Computed values

We ran LAK on cubic CoSe2 (Pa-3) and found that its longitudinal velocity of sound is 4.41 km s⁻¹, its speed of sound (shear) is 2.62 km s⁻¹ and its ΘD is 315 K. As measured, it has a Debye temperature of 345 K (calorimetric, low-temperature specific heat).
When chalcopyrite CdGeAs2 (I-42d) is calculated with OFR2, the longitudinal velocity of sound is 4.29 km s⁻¹, the speed of sound (shear) is 2.31 km s⁻¹ and the ΘD is 261 K. Experimentally, it has a longitudinal speed of sound of 3.78 km/s and a Debye temperature of 241 K (chalcopyrite, calorimetric, 0 K value, low-temperature specific heat).
When HfRh (Pm-3m) is calculated with PBEsol, the longitudinal velocity of sound is 4.02 km s⁻¹, the speed of sound (shear) is 1.27 km s⁻¹ and the ΘD is 147 K. Experiment gives HfRh (phase not stated) a Debye temperature of 270 K (calorimetric, annealed 3 h at 1600 °C, low-temperature specific heat).
We ran rev-vdW-DF2 on copper (Cu) (Fm-3m) and found that its longitudinal velocity of sound is 4.92 km s⁻¹, its speed of sound (shear) is 2.41 km s⁻¹ and its ΘD is 348 K. When Cu (Fm-3m) is measured, the longitudinal speed of sound is 5.01 km/s (approximate), the transverse speed of sound is 2300 m/s (fcc) and the Debye temperature is 330 K (single crystal, from elastic constants, from literature single-crystal elastic constants).
When BaMn2Sb2 (I4/mmm) is calculated with revPBE, the longitudinal velocity of sound is 3.21 km s⁻¹, the speed of sound (shear) is 1.77 km s⁻¹ and the ΘD is 191 K. Experiment gives it a Debye temperature of 202 K (tetragonal ThCr2Si2-type, calorimetric, heat capacity).
We ran optB88-vdW on B2Co3Lu (P6/mmm) and found that its longitudinal velocity of sound is 6.30 km s⁻¹, its speed of sound (shear) is 3.61 km s⁻¹ and its ΘD is 542 K. Measurements on it find a Debye temperature of 476 K (calorimetric, specific heat).
When L12 ZrRh3 (Pm-3m) is calculated with r2SCAN, the longitudinal velocity of sound is 5.98 km s⁻¹, the speed of sound (shear) is 3.32 km s⁻¹ and the ΘD is 442 K. In experiments on ZrRh3 (Pm-3m), the Debye temperature is 436 K (calorimetric).
We ran r²SCAN+rVV10 on rock-salt titanium nitride (Fm-3m) and found that its longitudinal velocity of sound is 10.3 km s⁻¹, its speed of sound (shear) is 6.14 km s⁻¹ and its ΘD is 956 K. Measurements on TiN (Fm-3m) find a longitudinal speed of sound of 9.4 km/s (Brillouin scattering), a transverse speed of sound of 5.72 km/s (Brillouin scattering) and a Debye temperature of 636 K (B1, calorimetric, computed per mole of metal atoms, not per mole of all atoms, low-temperature specific heat).